DFT results

We ran PBE+D3(BJ) on hexagonal TaW₃S₆Te₂ [P6̄m2, hexagonal] and found that its density of states within about 0.4 eV of the Fermi energy is 0.211 states/eV per atom.
When trigonal cobalt monogermanide [P3̄m1, trigonal] is calculated with rVV10, the density of states within about 0.2 eV of the Fermi energy is 0.847 states/eV per atom, the spin polarisation in the vicinity of the Fermi level is -45.72 % and the largest on-site spin moment is 1.785 μB.
When trigonal Te [P3221] is calculated with GGA-PBEsol, the mean atomic volume is 32.0 A^3/atom. Experimentally, it has a volume of 33.94 Å³/atom (diffraction).
We ran GGA-PBEsol on rhombohedral NbSiC₂ [R3m, rhombohedral] and found that its E_form is 0.12 eV/atom.
We ran SevenNet-0+D3(BJ) (machine-learned potential) on Mg2Zn3CdO6 [Cm] (+1.5% uniaxial strain along [010]) and found that its elastic strain energy is 0.879 meV/atom and its uniaxial stress σ (positive in tension) is 1.465 GPa.
When ZrTa2Si6 [C222] is calculated with GGA-PBE, the mean atomic volume is 15.3 A^3/atom.
We ran GW (G₀W₀@PBEsol) on monoclinic TiPtS₄ [P2/m, monoclinic] and found that its computed lowest direct bandgap is 1.349 eV.
We ran r²SCAN on tetragonal SrMn₂B₂O₆ [I4̄2m, tetragonal] and found that its total magnetic moment per atom is 0.00 Bohr magnetons per atom.
When an ultrathin sheet of stannic selenide (at the lattice parameters of ZrSe₂) is calculated with PET-OMat-S (machine-learned potential) (remark: without LO-TO splitting), the highest Γ-point phonon frequency is 259 cm-1.
We ran r²SCAN on trigonal Mg₃Zn₃S₅Se [P3m1, trigonal] (-2.25% axial strain in the [112̄0] direction) and found that its CBM effective mass is 0.23 mₑ.
When cubic spinel indium zinc sulfide is calculated with GGA-PBEsol, the reciprocal of the direction-averaged inverse hole effective mass is 0.910 mₑ.
We ran GGA-PBEsol on tetragonal rutile vanadium(IV) oxide (biaxially strained by +2% in the (001) plane) and found that its total magnetic moment per atom is 0.32 Bohr magnetons per atom.
When InNbO2S2 [Cmmm] is calculated with LAK (remark: doubtful: it includes the strain energy of another functional's geometry), the E_form is -1.59 eV/atom.
When 1T-platinum(IV) selenide [P3̄m1, trigonal] (biaxially strained by -3% in the (0001) plane) is calculated with PBE+D3(BJ), the out-of-plane strain normal to (0001) is 4.689 %.
We ran PET-MAD-S 1.6 (machine-learned potential) on hexagonal TiVMo₂N₄ [P6̄m2, hexagonal] (applied [112̄0]–[0001] shear of +0.75%) and found that its elastic strain energy is 0.304 meV/atom and its tangential stress is 1.344 GPa.
We ran HSE06@PBE on tetragonal Sr₂ZrSnO₆ [I4/m, tetragonal] and found that its computed E_gap is 6.06 eV.
When anatase-type tin(IV) oxide [I4₁/amd, tetragonal] is calculated with r²SCAN, the CBM effective mass is 0.23 mₑ. In the lab, SnO2 (P42/mnm) shows an electron mass of 0.3 m_e (density-of-states).
When trigonal ordered Hg₀.₅Zn₀.₅S [P3m1, trigonal] (at the lattice parameters of HgZnSe₂) is calculated with GGA-PBE, the wavenumber of the lowest-lying optical phonon at the Brillouin zone centre (negative if imaginary) is 43.92 cm-1.
When rhombohedral Ru₂NiAg [R3̄m, rhombohedral] (at the lattice parameters of Ru₂NiCu) is calculated with GGA-PBE, the density of states within about 0.2 eV of the Fermi energy is 1.170 states/eV per atom and the Fermi-surface average of v_F is 3.409 10⁵ m/s.
When WMo2 [Fmmm] (-2% uniaxial strain along [001]) is calculated with PET-OMat-S (machine-learned potential), the elastic strain energy is 6.181 meV/atom and the uniaxial stress σ (positive in tension) is -6.250 GPa.
We ran PET-OMat-S (machine-learned potential) on rhombohedral Ni₄AuCuSn₂ [R3̄m, rhombohedral] (-1.5% axial strain in the [112̄0] direction) and found that its mean atomic volume is 14.1 A^3/atom.
We ran PBE+D3(BJ) on orthorhombic elemental phosphorus [Cmce, orthorhombic] (biaxially strained by +0.8% in the (010) plane) and found that its wavenumber of the lowest-lying optical phonon at the Brillouin zone centre (negative if imaginary) is 92.98 cm-1.
We ran GGA-PBE on monoclinic RuRhCo₂ [C2/m, monoclinic] (biaxially strained by +2% in the (100) plane) and found that its mean atomic volume is 12.9 A^3/atom.
We ran GGA-PBE on rhombohedral Ti₃VC₂N₂ [R3̄m, rhombohedral] and found that its mean atomic volume is 9.6 A^3/atom.
When an ultrathin sheet of ScSbTe₃ is calculated with GGA-PBEsol (remark: doubtful), the CBM depth below vacuum is 3.48 eV.
We ran LDA on tetragonal CaHfNi₂C₂ [P4̄m2, tetragonal] (biaxially strained by -1% in the (001) plane) and found that its density of states within about 0.2 eV of the Fermi energy is 0.432 states/eV per atom, its elastic strain energy is 3.755 meV/atom and its half-trace of the in-plane stress tensor (compression negative) is -4.414 GPa.
We ran GGA-PBE on rhombohedral NiMn₂SnO₆ [R3, rhombohedral] and found that its total magnetic moment per atom is 0.60 Bohr magnetons per atom.
We ran GGA-PBE on trigonal YbCrMnBi₂ [P3m1, trigonal] (biaxially strained by +2% in the (0001) plane) and found that its mean atomic volume is 27.3 A^3/atom.
We ran PBE0 on Hg3SSeTe [P3m1] (+0.8% biaxial strain in the (0001) plane) (remark: doubtful: the k-mesh, or the interpolation on it, may be too coarse) and found that its computed lowest direct bandgap is 0.662 eV.
We ran vdW-DF-C09 on monoclinic RuPt₂Te₆ [C2/m, monoclinic] and found that its E_form is -0.17 eV/atom.
We ran LDA on TlSe-type thallium indium telluride (biaxially strained by +1% in the (110) plane) and found that its elastic strain energy is 1.116 meV/atom and its half-trace of the in-plane stress tensor (compression negative) is 0.608 GPa.
We ran HSE on orthorhombic KBiTi₂O₆ [Amm2, orthorhombic] and found that its computed lowest direct bandgap is 4.358 eV. Experimentally, K0.5Bi0.5TiO3 (alloy, P4mm) has an optical gap of 3.01 eV (ceramic, direct-gap Tauc plot, UV-visible Tauc plot).